First-principles data

| crystal | symmetry | case | theory | remark | result | experiment |
|---|---|---|---|---|---|---|
| monoclinic ordered Zr0.5Ti0.5O2 | Cm | - | PET-OMat-S+D3(BJ) (machine-learned potential) | doubtful | volume 13.6 Å³ per atom | - |
| hexagonal titanium monoantimonide | P6_3/mmc | started as wurtzite | SCAN | doubtful: it includes the strain energy of another functional's geometry | formation energy -0.14 eV per atom | formation enthalpy = -126.6 kJ/mol (powder, 298 K, high-temperature direct synthesis calorimetry) |
| Cd4ZnO5 | R-3m | -0.8% biaxial strain in the (0001) plane | PBEsol | - | energy relative to the unstrained cell 1.158 meV/atom; mean in-plane stress, positive in tension -1.715 GPa | - |
| Ag4CTe6O | P-62m | - | SevenNet-0 (machine-learned potential) | - | lowest optical phonon at the zone centre (negative if imaginary) -266.0 cm⁻¹ | - |
| ScSbSeTe2 | - | atomically thin sheet, +4% biaxial strain in its plane | GLLB-SC | - | hole mass (harmonic mean over directions) 0.557 m_e | - |
| ε-indium monoselenide | - | - | LDA (VWN) | doubtful: the gap is so narrow that the bands may be crossed or inverted | calculated band gap 0.10 eV | band gap = 1.31 eV (4 K, near-band-edge photoluminescence peak) |
| TiNbO4 | I-4m2 | +2.4% biaxial strain in the (001) plane | rSCAN | - | density of states within about 0.2 eV of the Fermi level 0.622 states/eV per atom | - |
| WMoS4 | P-3m1 | - | r2SCAN | - | calculated band gap 0.87 eV | WMoS4 (alloy, P63/mmc): band gap = 1.4 eV (photoluminescence at ambient conditions) |
| orthorhombic Eu2CdP2 | Cmc2_1 | - | PBE+U | - | net magnetic moment 2.80 μB per atom | - |
| Al2AsSb | R3m | +0.8% biaxial strain in the (0001) plane | r2SCAN | - | hole mass (harmonic mean over directions) 0.214 m_e | - |
| Zr3NbN4 | Cmmm | - | PBEsol | - | density of states within about 0.2 eV of the Fermi level 0.374 states/eV per atom | - |
| monoclinic CoNi3GeSi3 | Pm | - | r²SCAN+rVV10 | - | density of states within about 0.2 eV of the Fermi level 0.258 states/eV per atom | - |
| CsCl-type YRh | - | - | SevenNet-0 (machine-learned potential) | without LO-TO splitting | highest zone-center phonon frequency 113 cm⁻¹ | - |
| orthorhombic CaSn | Cmcm | - | PBE | doubtful | mean Fermi velocity 4.096 10⁵ m/s | - |
| beta-tin nitride | - | -1.5% uniaxial strain along [11-20] | PBE | - | energy relative to the unstrained cell 0.869 meV/atom; uniaxial stress, positive in tension -0.978 GPa | - |
| hexagonal close-packed tungsten | - | - | LAK | - | calculated band gap 0.00 eV | W (Im-3m): band gap = 0 eV (a metal, no gap) |